| Formula | Space group | Method | Result | lab value |
|---|---|---|---|---|
| CaPbTe2 | P4/mmm | HSE06 | calculated band gap 1.39 eV | - |
| YCrB4 | Cmmm | PBE | calculated band gap 0.00 eV | YCrB4 (Pbam): band gap 0.17 eV |
| ErIr4B4 | P2/c | PBE | shear modulus 59 GPa; Young's modulus 164 GPa | - |
| AgCuHgCl4 | I-4 | HSE06 | calculated least direct gap 2.01 eV; density 4.34 g/cm³; energy above competing phases 23 meV/atom | - |